First-principles data

Pt4S5Se3 (Pm); rVV10; volume per atom: 20.2 Å3/atom
In4Sc3Lu (I4/mmm); DFT-PBEsol; volume per atom: 22.2 Å3/atom
ZnBaSi3 (I4mm); DFT-PBEsol; volume per atom: 19.8 Å3/atom
BiAgSrBa (F-43m), pressure: 6 GPa; DFT (r2SCAN); volume per atom: 30.3 Å3/atom
HgSr2O3 (R-3m); DFT (r2SCAN); volume per atom: 19.1 Å3/atom
Be2AgNaSb2 (C2/m); DFT (r2SCAN) (remark: doubtful: this method may have relaxed the cell to another structure than the given one); volume per atom: 21.1 Å3/atom
Sr4Te3 (R-3m), at 2 GPa; r2SCAN-L; volume per atom: 38.4 Å3/atom
AlZn3 (C2/m); r2SCAN+D4; volume per atom: 14.7 Å3/atom
GaInS2 (C2/c); DFT (r2SCAN); volume per atom: 24.9 Å3/atom
chalcopyrite copper thiogallate, under uniaxial strain of -2% in the [110] direction; DFT-PBEsol; volume per atom: 18.1 Å3/atom [measured: unstrained CuGaS2 (I-42d): volume 18.72 Å³/atom (diffraction)]
Ti3W2 (R-3m); EAM (force field); volume per atom: 17.0 Å3/atom
BiNb3Ta2 (Amm2); hybrid DFT (HSE06); volume per atom: 18.8 Å3/atom
Al5P2As2Sb (R3m), at 3 GPa; DFT (LDA); volume per atom: 21.8 Å3/atom
GaAl4PSb4 (R3m), +1% biaxial strain in the (0001) plane; DFT-PBEsol; volume per atom: 27.6 Å3/atom
ZnCdMg2S4 (R3m); PBEsol+D3(BJ); volume per atom: 17.2 Å3/atom
Hf2SrBaO6 (R3); CHGNet 0.3.0 (machine-learned potential); volume per atom: 15.6 Å3/atom